Computed values

Task: estimate the DFT-PBE result for a neutral O vacancy (site 5 of 5) in TiWO5 in Pmc21 (28-atom cell) (remark: doubtful).
Answer: calculated widest gap near the Fermi level 2.327 eV

Task: estimate the HSE06@PBE result for a 2D form of H4MgCdO4 in C2/m (2 monolayers).
Answer: calculated smallest direct gap 4.175 eV

Q: What does DFT-PBE give for a 2D form of Al3BN4 (remark: doubtful: the cell and its end members may not have kept one structure)?
A: The energy of mixing from BN and AlN as such sheets is 196.3 meV/atom.

Q: What does HSE06@PBE give for the (10-10) surface of Mg6S3Te2Se in P31m (19.2 Å film)?
A: The calculated band gap is 3.1 eV.

Task: estimate the PET-OMAD-S (machine-learned potential) result for Be4Se3S in P-43m.
Answer: volume 16 Å³ per atom

Task: estimate the MACE-MPA-0 (machine-learned potential) result for a neutral W vacancy in WGeSi in I4mm (27-atom cell, from the pure elements).
Answer: formation energy 1.9 eV

Experiment gives GaAl3O6 (alloy, R-3c) a band gap of 7.88 eV (film, XPS energy-loss onset).
Task: estimate the hybrid DFT (HSE06) result for Sn substituting for Al (site 2 of 3) in GaAl3O6 in R3 (16.7% Sn).
Answer: calculated widest gap near the Fermi level 2.758 eV, calculated gap between filled and empty levels 0.225 eV and largest spin moment on one atom 0.393 μB

Q: What does PET-OMat-S (machine-learned potential) give for Si substituting for As (next to 6 Hf and 3 Ru) in Hf2Ru2AsP in P-6 (1 out of 6)?
A: The substitution energy is -0.4 eV.

Q: What does revPBE give for a (001)-oriented film of Rh2Al9 (~9 Å thick)?
A: The calculated band gap is 0.0 eV.

Task: estimate the DFT (LDA) result for a neutral missing Zn atom in rocksalt ZnO (supercell of 32 atoms) (remark: doubtful: the moment doesn't fit the electron count, so bands are partly filled on this k-mesh).
Answer: net spin moment of the cell 1.872 μB and largest spin moment on one atom 0.109 μB

Task: estimate the r2SCAN+D3(BJ) result for W3MoS4Te4 in Pm.
Answer: lattice constant a 6.104 Å, lattice constant b 3.292 Å and lattice constant c 13.41 Å

Task: estimate the DFT (LDA) result for a (001)-oriented film of RuCoSi2 (~9 Å thick, outermost Ru replaced by Ni).
Answer: work function 4.9 eV

Task: estimate the DFT (r2SCAN) result for InAlPAs in Pmn21.
Answer: volume 24 Å³ per atom

Task: estimate the DFT-PBEsol result for neutral N at an interstitial site in TiTaNbC3 in P3m1 (supercell of 24 atoms).
Answer: largest shift of a host atom 0.164 Å

Q: What does PBE+D3(BJ) give for Si4C2SnGe in Pm?
A: The volume is 17 Å³ per atom.

Task: estimate the hybrid DFT (HSE06) result for the (11-20) surface of AgGaNBr in R3m (8.3 Å film).
Answer: calculated band gap 1.7 eV

Q: What does DFT-PBE give for a neutral Ti-on-Cu antisite in gamma-TiCu in P4/nmm (32-atom cell)?
A: The density of states within about 0.4 eV of the Fermi level is 0.796 states/eV per atom.

Task: estimate the DFT-PBEsol result for a (10-10) film of NiTe (about 14 Å thick, with S for the outermost Te).
Answer: work function 5.3 eV

Task: estimate the DFT (r2SCAN) result for a (11-20)-oriented film of CaAlSi (thickness ≈ 10 Å, indices referred to the ordered cell, Sr substituted for the outermost Ca).
Answer: density of states within about 0.2 eV of the Fermi level 0.385 states/eV per atom

Q: What does DFT (LDA) give for a 2D form of HfTaSe4 in C2/m (3 monolayers)?
A: The density of states within about 0.2 eV of the Fermi level is 0.390 states/eV per atom.

Task: estimate the DFT-PBE result for the (001) SnGe5 surface in C2/m (10.7 Å layer with hydrogen surface passivation).
Answer: ionization energy 4.6 eV

In experiments on SiO2 (amorphous), the electron affinity is 0.9 eV (298 K).
Q: What does HSE06@PBE give for the (0001) α-quartz SiO2 surface (slab thickness = 5.5 Å)?
A: The electron affinity is 4.3 eV.

Q: What does DFT-PBEsol give for the (100) surface of lautite (CuAsS) in Pnma (11.4 Å film) (remark: doubtful: it includes the strain energy of another functional's geometry)?
A: The surface energy is 0.5 J/m².

Task: estimate the DFT-PBE result for the (100) MgZnF4 surface in Cmmm (slab thickness = 6.7 Å).
Answer: electron affinity 4.8 eV

As measured, HfGeO4 (I41/a) has a = 4.85, c = 10.5 Å (scheelite).
Q: What does DFT-PBE give for HfGeO4 in I41/a?
A: The lattice constant a is 4.900 Å, the lattice constant c is 10.64 Å, the density is 8.194 g/cm³, the mean distance to the nearest neighbour is 1.853 Å and the shortest distance between two atoms is 1.796 Å.

Task: estimate the DFT-PBEsol result for the (110) PdSn4 surface in Ccce (slab thickness = 8.6 Å).
Answer: work function 4.3 eV

Task: estimate the DFT-PBE result for a sheet of Cr3CoS4Br4.
Answer: formation energy -0.7 eV per atom

Q: What does DFT-PBEsol give for F substituting for O (4-fold site) in hexagonal La2O3 (1 out of 18)?
A: The lattice constant a is 3.910 Å, the lattice constant c is 6.042 Å, the mean distance from the doped site to its 4 nearest neighbours is 2.473 Å and the change in volume per atom is 0.404 %.

Task: estimate the PBE+U result for the (100) Sr2ZrTiO6 surface in I4/m (slab thickness = 5.6 Å).
Answer: electron affinity 1.1 eV

Task: estimate the DFT-PBEsol result for CoPtSi4 in P4/mmm.
Answer: volume 14 Å³ per atom

Q: What does DFT-PBE give for a neutral O vacancy in AuCrO2 in R-3m (28-atom cell, from the pure elements) (remark: doubtful)?
A: The formation energy is 3.2 eV.

Q: What does DFT-PBEsol give for Au3Cu in Pm-3m?
A: The density of states within about 0.4 eV of the Fermi level is 0.294 states/eV per atom.